Crystal, Symmetry, System, Method, Remark, Result, experimental value
inverse spinel Zn₂SnO₄, "Imma, #74", -, HSE06 hybrid DFT, -, "min[E_CB2(k) − E_CB1(k)] for k near the CBM (HSE06, up to 5 eV) 3.38 eV", -
Y₅Pt₄, "P4₁2₁2, #92", -, r2SCAN meta-GGA, -, calculated band gap Eg 0.00 eV, -
NaScO₂, "Fd-3m, #227", -, HSE06 hybrid DFT, -, calculated Eg^dir 5.36 eV, -
Na2PdCl4, P4/mmm, -, r2SCAN+rVV10, without LO-TO splitting, top zone-centre optical mode 344 cm⁻¹, -
Rb₂W₂O₇, "P2₁/c, #14", -, HSE06 hybrid DFT, -, calculated Eg^dir 4.50 eV, -
Li₄Au₂InSn, "R3m, #160", -, "r2SCAN, from the optical spectrum", -, "ωp,intra 6.62 eV", -
NbW₂HSe₆, "Cm, #8", -, r2SCAN meta-GGA, -, electron effective mass m* 0.66 mₑ, -
chalcopyrite BeGeN₂, -, -, G0W0 with spin-orbit coupling, -, calculated band gap Eg 4.98 eV, "BeGeN2 (Pmc21): band gap 4.9 eV (powder, diffuse reflectance)"
ErPO4, Cmcm, -, HSE06 hybrid DFT, 4f levels left out, calculated band gap Eg 6.74 eV, -
ScBr3Cl2, C2/m, -, r2SCAN meta-GGA, -, electronic contribution to the dielectric constant 4.27, -
KNO3, P63/mmc, -, r2SCAN meta-GGA, -, electronic contribution to the dielectric constant 2.07; min. optical phonon freq. (Γ point) -80 cm⁻¹; highest zone-centre vibrational frequency including the LO shift 1476 cm⁻¹, -
Sr(PF₆)Cl, "P4/nmm, #129", gap: G0W0, the Bethe-Salpeter equation (on r2SCAN's bands), -, BSE-calculated electron–hole binding energy of the lowest-lying spin-singlet exciton 1.044 eV; energy of the first bright exciton relative to the lowest singlet exciton 0.000 meV; energy spacing from the lowest singlet exciton (S1) to the first nondark one 0.000 meV; total oscillator strength density of the lowest-lying bright exciton 3.56 per nm³; first bright exciton's oscillator strength in its most strongly absorbed polarisation 5.3 per nm³; singlet–triplet energy gap ΔEST 246.8 meV, -
RbBaCuZrO₄, "P4/nmm, #129", -, r2SCAN meta-GGA, without LO-TO splitting, top zone-centre optical mode 790 cm⁻¹, -
AlSiS₄, "C2/m, #12", -, "PBEsol, Reuss's bound at 300 K", -, PBEsol Reuss bulk modulus KR at 300 K 34 GPa, -
LiScAs2O7, C2, -, DD-r2SCANH with spin-orbit coupling, -, calculated band gap Eg 7.69 eV, -
Os₂AlSi, "Pmma, #51", -, DFT-LDA, -, TDDFT absorption depth at 30.4 nm 31.7 nm; TDDFT absorption depth at 58.4 nm 6.9 nm; 30.4 nm reflectivity calculated with time-dependent DFT 0.90 %; 58.4 nm reflectivity calculated with time-dependent DFT 37.6 %, -